Computed values

With PBEsol+DMFT, we obtain for Ti2VS2Se4 [P3m1] a largest lasting moment of a d shell in the paramagnet of 0.613 μB, a largest instantaneous moment of a d shell of 1.864 μB and a mass enhancement of the quasiparticles of 1.538.
With r2SCAN, we obtain for Al3Ga3N4P2 [P3m1] (-1.5% uniaxial strain along [11-20]) a lattice constant a of 3.351 Å, a lattice constant c of 16.76 Å, a density of 4.199 g/cm³, a mean distance to the nearest neighbour of 2.002 Å, a shortest distance from Ga to its first shell of neighbours of 1.976 Å and a longest distance from Ga to its first shell of neighbours of 2.207 Å.
Calculations on CaRb2Br4 [I4/mmm] with r2SCAN yield a hole mass (harmonic mean over directions) of 2.106 m_e.
With PBEsol, we obtain for 2H-TaLiSe2 a density of 8.175 g/cm³, a mean distance to the nearest neighbour of 2.608 Å, a lattice constant a of 3.463 Å, a lattice constant c of 13.53 Å and a mean distance from the Se site to its 6 nearest neighbours of 2.619 Å.
With PET-OMat-S (machine-learned potential), we obtain for In6S7 (hexaindium heptasulfide) [P21/m] (-0.75% biaxial strain in the (010) plane) an energy relative to the unstrained cell of 0.609 meV/atom and a mean in-plane stress, positive in tension of -0.531 GPa.
With SCAN0, we obtain for AlAgGeS4 [I-4] (-2% uniaxial strain along [001]) an onset of strong absorption (10 per μm) of 4.453 eV, a reflectance at 589 nm of 16.60 %, a refractive index at 589 nm of 2.375, an extinction coefficient at 589 nm of 0.000, a refractive index at 193 nm of 3.043 and an extinction coefficient at 193 nm of 1.278.
Calculations on GaCu3Pd4 [I4/mmm] with r2SCAN yield a density of states within about 0.2 eV of the Fermi level of 0.243 states/eV per atom.
With WC, we obtain for Ni2ZrMgSb2 [R3m] (remark: doubtful: it includes the strain energy of another functional's geometry) a formation energy of -0.65 eV/atom.
With PBEsol, we obtain for CuPt2Pd2 [Cmcm] a density of states within about 0.2 eV of the Fermi level of 1.524 states/eV per atom, a shear modulus (Hill average) of 63.96 GPa, a Young's modulus (Hill average) of 175.7 GPa, a Poisson's ratio (Hill average) of 0.373, a longitudinal speed of sound in a polycrystal of 4.485 km/s and a transverse speed of sound in a polycrystal of 2.018 km/s.
With r2SCAN, we obtain for SbTiO3 [R3m] a net magnetic moment of 0.20 μB/atom.
With EV93, we obtain for CuNiCr2 [P4/mmm] a net magnetic moment of 0.00 μB/atom.
Calculations on Bi4Cu2Ag [R-3m] with PBEsol yield a volume of 23.9 Å³/atom.
With HSE06, we obtain for Sc2S3 (discandium trisulfide) [Fddd] (+2.4% biaxial strain in the (001) plane) a theoretical smallest direct gap of 2.045 eV, a hole mass (harmonic mean over directions) of 0.436 m_e, an energy relative to the unstrained cell of 9.347 meV/atom and a mean in-plane stress, positive in tension of 2.819 GPa. In experiments on unstrained Sc2S3 (Fddd), the band gap is 2.8 eV.
With PBEsol, we obtain for Ru4Rh3Co [Pm] (+1.6% biaxial strain in the (001) plane, other dimensions held) a net magnetic moment of 0.23 μB/atom.
Calculations on cubic VBaO3 (-3% uniaxial strain along [111]) with PBEsol yield a density of states within about 0.2 eV of the Fermi level of 0.331 states/eV per atom, a spin polarisation near the Fermi level of 10.09 %, an energy relative to the unstrained cell of 11.85 meV/atom and a uniaxial stress, positive in tension of -10.48 GPa.
Calculations on TlCuK2F6 [Fm-3m] with PBEsol yield a density of states within about 0.2 eV of the Fermi level of 0.265 states/eV per atom, a spin polarisation near the Fermi level of -71.04 % and a largest spin moment on one atom of 0.275 μB.
With QSGW, we obtain for BiInCd2O6 [R3] a theoretical band gap of 2.03 eV.
With MACE-MPA-0 (machine-learned potential), we obtain for Ge7Si [P-43m] a volume of 22.9 Å³/atom.
Calculations on Ta2AlTiO8 [I-4] with PBEsol+DMFT yield a largest lasting moment of a d shell in the paramagnet of 0.941 μB and a largest instantaneous moment of a d shell of 1.358 μB.
With r2SCAN+D3(BJ), we obtain for Al4ScY3O12 [Pm] a formation energy of -3.67 eV/atom.
Calculations on Pt7Co [Fm-3m] (+2% biaxial strain in the (001) plane) with PBEsol yield a density of 19.98 g/cm³, a mean distance to the nearest neighbour of 2.737 Å, a shortest distance from Pt to its first shell of neighbours of 2.737 Å, a longest distance from Pt to its first shell of neighbours of 2.797 Å and a strain normal to the (001) plane of -2.465 %.
With r2SCAN, we obtain for Cu2FeMgN [P4/mmm] a formation energy of 0.13 eV/atom.
Calculations on LaSF [P4/nmm] with HSE06 yield a theoretical smallest direct gap of 2.195 eV. Measurements on it find an optical gap of 2.8 eV (at an unstated temperature).
Calculations on SnAg2SrS4 [I222] (-2.4% uniaxial strain along [010]) with HSE06 yield a longest distance from Sr to its first shell of neighbours of 3.291 Å.
With r2SCAN+rVV10, we obtain for Cr3TiC2N2 [C2/m] a density of states within about 0.2 eV of the Fermi level of 0.397 states/eV per atom.
Calculations on NiCo2Fe5 [I4/mmm] (+2% biaxial strain in the (001) plane) with r2SCAN yield a volume of 11.7 Å³/atom.
With PBEsol, we obtain for Cu3Pt4 [I4/mmm] a formation energy of -0.08 eV/atom.
With mBEEF, we obtain for CuAuCs2Te2 [C2/m] a theoretical band gap of 1.81 eV.
Calculations on MgLa2Li3Al4 [P-4m2] with HSE06 yield a theoretical band gap of 0.00 eV.
With EAM (force field), we obtain for Pd5Ni [C2/m] a volume of 14.3 Å³/atom.
Calculations on Co8W3Mn [P-4m2] with HSE12 yield a theoretical band gap of 0.00 eV.
With r2SCAN, we obtain for PbTa3 [I-42m] (-1.5% biaxial strain in the (110) plane) a density of states within about 0.4 eV of the Fermi level of 0.534 states/eV per atom, an energy relative to the unstrained cell of 8.382 meV/atom and a mean in-plane stress, positive in tension of -4.556 GPa.